First-principles data

ordered Zn<sub>0.5</sub>Hg<sub>0.5</sub>S<sub>0.5</sub>Te<sub>0.25</sub>Se<sub>0.25</sub> in No. 6; PBE+D3 (remark: doubtful: it includes the strain energy of another functional's geometry); mixing energy relative to ZnHgSSe and ZnHgSTe in the P3m1 structure: 1.714 meV per atom
ordered In<sub>0.5</sub>Al<sub>0.5</sub>As<sub>0.5</sub>Sb<sub>0.5</sub> in No. 156, Sn on the In site, on 1 of 9 sublattice sites; SevenNet-l3i5 (machine-learned potential); energy of substitution: 0.52 eV
Ag2As2S3TeSe2 in Cm; DFT-PBE; calculated band gap E<sub>g</sub>: 0.00 eV
WMoS4 in R3m, neutral Mo vacancy, 24-atom cell; vdW-DF-cx (remark: doubtful: the moment doesn't fit the electron count, so bands are partly filled on this k-mesh); net spin magnetic moment per cell: 1.835 μ_B; maximum local spin moment: 0.252 μ_B
wurtzite InAs in No. 186, (10-10)-oriented surface, 7.4 Å thick; HSE06+D3(BJ); calculated band gap E<sub>g</sub>: 1.46 eV; vs experiment: InAs (wurtzite, P63mc): band gap 0.48 eV (nanostructure, 10 K, polarized photocurrent spectroscopy)
HfTiN in Cmmm, (100) surface, 7.0 Å film; DFT-PBEsol; electron work function: 3.65 eV
NbSeTe in No. 156, Sb on the Se site (site 2 of 4), 8.33% Sb doping; rev-vdW-DF2; mean density of states in a window of roughly ±0.4 eV centred on E<sub>F</sub>: 0.797 states/eV per atom
GaSe, sheet; PBEsol+D3(BJ); ionization potential (IP): 5.75 eV
ordered Ge<sub>0.4</sub>Si<sub>0.6</sub> in No. 12, (001)-oriented surface, H-passivated thin film, t = 16.0 Å; HSE06@PBE; calculated minimum direct band gap: 1.504 eV
TiPN<sub>3</sub> in No. 38; DFT-r2SCAN; arithmetic mean of the Voigt and Reuss shear moduli: 65.93 GPa; isotropic Young's modulus in the Voigt–Reuss–Hill (VRH) scheme: 177.3 GPa; Poisson's ratio (Voigt–Reuss–Hill average): 0.344; longitudinal acoustic velocity (polycrystalline average): 9.392 km/s; aggregate shear-wave velocity V<sub>S</sub>: 4.574 km/s; Debye temperature Θ<sub>D</sub> from the average sound velocity: 655.1 K
ZnO in No. 216, (110)-oriented surface, 8.1 Å thick; HSE06@PBE; CBM depth below vacuum: 4.59 eV; vs experiment: ZnO (P63mc): electron affinity 4.3 eV (quoted as conduction band energy)
Ga<sub>2</sub>AlPAs<sub>2</sub> in No. 156, (11-20)-oriented surface, 4.0 Å thick; DFT-PBE (remark: doubtful: it includes the strain energy of another functional's geometry); specific surface energy: 0.51 J m⁻²
Ge2SnSiO8 in P-1; MS2 (remark: doubtful: it includes the strain energy of another functional's geometry); E<sub>form</sub>: -2.03 eV/atom
ordered MoS<sub>1.5</sub>Se<sub>0.5</sub> in No. 12, sheet, number of layers: 2; rev-vdW-DF2; ionization potential (IP): 5.91 eV
FeCo4 in C2/m, (100) surface, 7.1 Å film; PET-OMat-S (machine-learned potential); specific surface energy: 2.53 J m⁻²
ordered InSe<sub>0.5</sub>S<sub>0.5</sub>, sheet; PBE+D3 (remark: doubtful); ionization potential (IP): 6.21 eV